Computed values

compound & symmetry & method & E_f [eV per atom] & experiment \\
\hline
Au3In & No. 225 & PBEsol & -0.10 & - \\
NiSb & Fm-3m & PBE & 0.00 & NiSb (P63/mmc): formation enthalpy -70.6 kJ/mol (give or take 0.019, at 298 K, by direct synthesis calorimetry) \\